First-principles data

## MnFe2 [P-3m1]
MEAM (force field) results
volume: 12 Å³/atom

## Zr3Se2S4 [P-1], +1% biaxial strain in the (001) plane, other dimensions held
DFT (PBEsol) results
remark: doubtful
mean electron effective mass: 0.61 m_e

## trigonal InGaAlAs3 [No. 156], uniaxial [11-20] strain of -0.75%
DFT (PBE) results
mean transverse strain: 0.202 %

## monoclinic Cd2ZnTe3 [No. 8], ordered Cm structure
PET-MAD-S 1.6+D3(BJ) (machine-learned potential) results
volume: 32 Å³/atom

## ZnSe [P63mc], on the lattice of ZnS
DFT (PBEsol) results
lowest optical phonon at the zone centre (negative if imaginary): 16.23 cm⁻¹

## hexagonal WN2 [No. 194]
DFT (PBEsol) results
remark: without LO-TO splitting
highest zone-center phonon frequency: 1138 cm-1

## cubic Tl2SiF6 [No. 225], (111) plane strained biaxially by -3%
PET-OMAD-S (machine-learned potential) results
energy relative to the unstrained cell: 2.843 meV/atom
mean in-plane stress, positive in tension: -0.936 GPa

## wurtzite GaN [P63mc]
DFT (PBEsol) results
volume: 11 Å³/atom
measured: volume = 11.52 Å³/atom (diffraction)

## Ga7P2As5 [R3m]
PET-OMAD-S (machine-learned potential) results
lowest optical phonon at the zone centre (negative if imaginary): 32.84 cm⁻¹

## AuMn [Pm-3m]
DFT (PBE) results
net magnetic moment: 0.0 μB/atom

## cubic Nb3Sn [No. 221], P = 3 GPa
DFT (r2SCAN) results
volume: 18 Å³/atom
measured: Nb3Sn (Pm-3n) at ambient pressure: volume = 18.49 Å³/atom (diffraction)

## B1 AgCl, +3% strain along [001], no Poisson relaxation
PET-MAD-S 1.6 (machine-learned potential) results
energy relative to the unstrained cell: 3.756 meV/atom
uniaxial stress, positive in tension: 1.731 GPa

## orthorhombic TaW2MoS8 [No. 25], uniaxial [100] strain of +1.6%
PBE+D3(BJ) results
lattice constant a: 3.243 Å
lattice constant b: 11.96 Å
lattice constant c: 5.515 Å
density: 6.993 g/cm³
mean distance to the nearest neighbour: 2.413 Å
shortest distance from W to its first shell of neighbours: 2.402 Å

## monoclinic InGaAl2O6 [No. 8], (010) plane strained biaxially by -2%
SevenNet-0 (machine-learned potential) results
remark: without LO-TO splitting
highest zone-center phonon frequency: 792 cm-1

## hcp Pd
DFT (PBEsol) results
volume: 15 Å³/atom
measured: Pd (Fm-3m): volume = 14.71 Å³/atom (diffraction)

## monoclinic Li4YTaO6 [No. 5], uniaxial [100] strain of +0.8%
SevenNet-0 (machine-learned potential) results
energy relative to the unstrained cell: 0.160 meV/atom
uniaxial stress, positive in tension: 0.593 GPa

## orthorhombic In6Ga2Te7S [No. 38], P = 3 GPa
DFT (PBE) results
volume: 28 Å³/atom

## cubic Cu2Se [No. 216]
DFT (PBE) results
volume: 16 Å³/atom
measured: volume = 16.60 Å³/atom (diffraction)

## orthorhombic MgZnO2 [No. 26]
DFT (PBE) results
lattice constant a: 3.305 Å
lattice constant b: 5.677 Å
lattice constant c: 5.233 Å
density: 4.116 g/cm³
mean distance to the nearest neighbour: 1.988 Å
shortest distance from Zn to another atom: 2.001 Å

## ZnO, uniaxial [0001] strain of +0.5%
Tersoff (force field) results
volume: 12 Å³/atom
measured: unstrained ZnO (P63mc): volume = 11.90 Å³/atom (293 K, diffraction)

## monoclinic InFe3O6 [No. 12]
PBE+U results
lattice constant a: 5.276 Å
lattice constant b: 9.042 Å
lattice constant c: 5.465 Å
β of the conventional cell: 108.2 °

## orthorhombic TiMoSi2 [No. 26], (100) plane strained biaxially by +1.5%
DFT (PBE) results
density of states within about 0.2 eV of the Fermi level: 0.812 states/eV per atom
energy relative to the unstrained cell: 4.374 meV/atom
mean in-plane stress, positive in tension: 3.038 GPa

## tetragonal Ba2LaCu2NbO8 [No. 123]
MACE-MPA-0 (machine-learned potential) results
bulk modulus: 118 GPa

## W3Mo [R-3m]
DFT (r2SCAN) results
lattice constant a: 8.953 Å
lattice constant c: 2.750 Å
density: 16.90 g/cm³
mean distance to the nearest neighbour: 2.742 Å
shortest distance from Mo to its first shell of neighbours: 2.742 Å
longest distance from Mo to its first shell of neighbours: 2.750 Å

## monoclinic SnSiO4 [No. 14]
revPBE results
hole mass (harmonic mean over directions): 1.472 m_e

## Zn6S5Te [P3m1]
revPBE results
remark: doubtful: the gap is so narrow that the bands may be inverted
hole mass (harmonic mean over directions): 0.299 m_e

## GeSe, sheet
DFT (PBEsol) results
ionization energy: 4.3 eV

## ZnSiO3 [Cm]
MACE-MPA-0 (machine-learned potential) results
remark: without LO-TO splitting
highest zone-center phonon frequency: 990 cm-1

## chalcopyrite CuAlTe2, uniaxial [110] strain of -2.4%
DFT (PBEsol) results
remark: without LO-TO splitting
highest zone-center phonon frequency: 330 cm-1

## rock-salt InAs
DFT (PBEsol) results
remark: without LO-TO splitting
highest zone-center phonon frequency: 124 cm-1
measured: InAs (F-43m): highest zone-centre phonon = 216.3 cm⁻¹ (Raman line scan)

## trigonal Cd2BiAsS6 [No. 162]
DFT (LDA) results
remark: doubtful: it includes the strain energy of another functional's geometry
formation energy: -0.3 eV/atom

## rhombohedral NaPCrO4 [No. 148]
PBE+U results
net magnetic moment: 0.6 μB/atom